InCuCs2Br6 (I4/mmm) (ε_biax = +1.5% in the (110) plane) was studied in PET-OMat-S (machine-learned potential), where its cell volume per atom equals 35.9 Å³/atom. NiCo2PtSi8 (P4/mmm) (at p = 4 GPa) was studied in LDA, where its cell volume per atom equals 13.0 Å³/atom. CdZn5S3Se3 (Cm) was studied in Stillinger-Weber (force field), where its cell volume per atom equals 22.2 Å³/atom. TiWO4 (Cmmm) was studied in PBE, where its cell volume per atom equals 11.0 Å³/atom. Within PET-OMat-S (machine-learned potential), SnGeSb2Te5 (Cm) (ε_biax = +2% in the (010) plane) is found to have a cell volume per atom of 34.8 Å³/atom. Within r²SCAN, Hf6CN5 (P-3m1) is found to have a cell volume per atom of 11.6 Å³/atom. Within LDA, MgAu3 (Pm-3m) is found to have a cell volume per atom of 16.5 Å³/atom. Experimentally, MgAu3 (Cmcm) has a volume of 16.92 Å³/atom (diffraction). Sn3S4Se2 (Cm) was studied in PBE+D3(BJ), where its cell volume per atom equals 23.6 Å³/atom. Within PBE, hexagonal FeSe (remark: doubtful) is found to have a cell volume per atom of 16.0 Å³/atom. Measurements on it find a volume of 17.02 Å³/atom (diffraction). Within MACE-MPA-0 (machine-learned potential), Na5In3O4 (I4/mmm) is found to have a cell volume per atom of 17.4 Å³/atom. NiMn3F8 (P-42m) was studied in PET-OMat-S (machine-learned potential) (remark: doubtful), where its cell volume per atom equals 12.0 Å³/atom. LiSbS2 (Pmmm) (at p = 2 GPa) was studied in PBEsol, where its cell volume per atom equals 21.0 Å³/atom. Nb2Sn2PtS10 (Cm) was studied in PBE+D3(BJ), where its cell volume per atom equals 21.0 Å³/atom. Within PBE, SnHfCd4O8 (P2/m) (ε_biax = -0.5% in the (010) plane) is found to have a cell volume per atom of 13.3 Å³/atom. Within PW91, Cu2HfSrSb4 (P4mm) (at p = 6 GPa) is found to have a cell volume per atom of 21.7 Å³/atom. Ag2Na (Fd-3m) was studied in SevenNet-0 (machine-learned potential), where its cell volume per atom equals 21.7 Å³/atom. Measurements on it find a volume of 20.72 Å³/atom (diffraction). PbGeP2 (P3m1) (ε_biax = -3.6% in the (0001) plane) was studied in r2SCAN+D3(BJ), where its cell volume per atom equals 25.5 Å³/atom. TaTiN2 (P4/mmm) was studied in PBE, where its cell volume per atom equals 10.2 Å³/atom. Within PET-OMAD-S (machine-learned potential), ZnSiN2 (R3m) (-1.5% [11-20] uniaxial strain) is found to have a cell volume per atom of 10.4 Å³/atom. Mn9CaSi2 (I4_1/amd) was studied in PBE, where its cell volume per atom equals 12.7 Å³/atom. MgSnS2 (P4mm) was studied in rev-vdW-DF2, where its cell volume per atom equals 24.4 Å³/atom. Within PBE, HgCo3Er3 (Cmcm) is found to have a cell volume per atom of 19.3 Å³/atom. Within PBEsol, Mo2As2O (R-3m) is found to have a cell volume per atom of 19.6 Å³/atom. Within PET-MAD-S 1.6 (machine-learned potential), Cd2Y2KCsN4 (I-42m) (ε_biax = +0.8% in the (001) plane) is found to have a cell volume per atom of 24.2 Å³/atom. In2Sc2YN5 (Imm2) (-1% [100] uniaxial strain) was studied in SevenNet-l3i5 (machine-learned potential), where its cell volume per atom equals 12.8 Å³/atom. Within PBE, ordered W0.4Mo0.6 (C2/m) is found to have a cell volume per atom of 15.9 Å³/atom. Ge3S2Se4 (P-3m1) was studied in r2SCAN+D3(BJ), where its cell volume per atom equals 21.7 Å³/atom. CaZn5 (P6/mmm) was studied in PBE, where its cell volume per atom equals 17.8 Å³/atom. LaMn5P3 (Cmcm) was studied in PBE, where its cell volume per atom equals 14.1 Å³/atom. GeSiO4 (Cc) was studied in MACE-MPA-0+D3(BJ) (machine-learned potential), where its cell volume per atom equals 18.4 Å³/atom. Within PBE+D3(BJ), ZnSn2O3 (Cmm2) (at p = 9 GPa) is found to have a cell volume per atom of 14.1 Å³/atom. Within PET-OMAD-S (machine-learned potential), ordered In1.5Ga0.5O3 (R3) is found to have a cell volume per atom of 11.9 Å³/atom.